Calculated properties

[HSE03] Cd3 Mg2 Te5 in C2, no. 5: theoretical bandgap = 2.01 eV [observed: Cd0.6Mg0.4Te (alloy, F-43m): band gap = 2.35 eV (film, 5 K)]
[PBEsol] Ba1 Mg1 (101) in P4/mmm, no. 123, 12.1 Å film: DOS near E_F (about ±0.2 eV) = 1.047 states/eV per atom
[vdW-DF2] Ag7 Cu2 in R-3, no. 148 (remark: doubtful: it includes the strain energy of another functional's geometry): formation energy per atom = 0.18 eV/atom
[HSE06] Al2 O6 W1 (11-20) in P-31m, no. 162, 4.8 Å film: ionization potential = 8.64 eV
[r2SCAN] Cu2 S3 Zr1 (001) in C2/m, no. 12, 12.8 Å film: electron affinity = 4.15 eV
[HSE06] Al3 Fe1 Si2 in Pbcn, no. 60, Os_Fe center, 1 in 4 (remark: doubtful: it includes the strain energy of another functional's geometry): substitution energy E_sub = -1.88 eV
[GW (G0W0@r2SCAN)] Cu1 O8 W2 Y1 in P-1, no. 2: absorption edge at α = 10 μm⁻¹ = 2.883 eV, R at 589 nm = 17.31 %, real refractive index (589 nm) = 2.425, imaginary refractive index (589 nm) = 0.000, real refractive index (193 nm) = 2.649, imaginary refractive index (193 nm) = 1.311
[PBEsol] Hf5Mn4Ga in P4/mmm, (110) surface, 6.7 Å film: theoretical bandgap = 0.00 eV
[TM] Co1 Fe1 (110) in Pm-3m, no. 221, 9.9 Å film: DOS near E_F (about ±0.2 eV) = 0.539 states/eV per atom, spin polarization near E_F = -47.03 %, largest atomic spin magnetic moment = 2.884 μB
[HSEsol] F5 Rb2 Ti1 (010) in Immm, no. 71, 6.3 Å film: net spin moment = 0.12 Bohr magnetons per atom
[r2SCAN+rVV10] D03 Fe3Ga, Mo_Ga center, 1 in 8 (remark: doubtful): substitution energy E_sub = 0.70 eV
[PET-MAD-S 1.6+D3(BJ) (machine-learned potential)] S3 Te1 W2 in C2/m, no. 12: Hill shear modulus = 31.68 GPa, E_VRH = 78.58 GPa, ν_H = 0.240
[optB86b-vdW] Ga8 N7 P1 in Cm, no. 8: theoretical maximum gap around the Fermi energy = 0.771 eV, theoretical gap between the highest occupied and lowest unoccupied levels = 0.771 eV
[HSEsol] Bi1 Sb2 Sc1 Se6, 2D sheet: theoretical maximum gap around the Fermi energy = 1.298 eV, theoretical gap between the highest occupied and lowest unoccupied levels = 1.298 eV
[HSE06] AgAl in P4/nmm: theoretical bandgap = 0.00 eV
[PBEsol+SOC] Hf2 S4 Te2 V1 in C2/m, no. 12, 2D sheet, 1 layer (remark: doubtful): DOS near E_F (about ±0.2 eV) = 0.520 states/eV per atom
[AM05] Sr2OsH6 in Fm-3m, (110) surface, 10.7 Å film: ionization potential = 3.39 eV
[HSE06] NaTlO2 in P63/mmc, neutral O vacancy, 32-atom cell: theoretical maximum gap around the Fermi energy = 1.102 eV, theoretical gap between the highest occupied and lowest unoccupied levels = 1.102 eV
[r2SCAN] N8 Sc5 Y3 in Pm, no. 6: a-axis lattice constant = 5.703 Å, lattice constant b = 3.291 Å, c = 10.91 Å
[PBEsol0] zircon (ZrSiO4), Ce_Zr center, 1 in 6: theoretical maximum gap around the Fermi energy = 4.706 eV, theoretical gap between the highest occupied and lowest unoccupied levels = 4.706 eV [observed: undoped ZrSiO4 (I41/amd): band gap = 7.1 eV (estimate from synchrotron-excited luminescence spectra)]
[PBEsol] Al1 Ca3 Na3 Sb4 in P6_3mc, no. 186, V_Na^{0} center, 44-atom cell (remark: doubtful): M_tot per cell = 0.455 μB, largest atomic spin magnetic moment = 0.021 μB
[HSE06] Ba5 In2 Zn1 (010) in Pbam, no. 55, 14.1 Å film: DOS near E_F (about ±0.2 eV) = 0.615 states/eV per atom
[BEEF-vdW] Sc3CoZn2 in P4/mmm: DOS near E_F (about ±0.4 eV) = 0.738 states/eV per atom, spin polarization near E_F = 2.77 %, largest atomic spin magnetic moment = 0.859 μB
[vdW-DF2] Al4 Ge2 Y3 in P31m, no. 157, Sb_Ge center, 1 in 6 (remark: doubtful: it includes the strain energy of another functional's geometry): substitution energy E_sub = 0.51 eV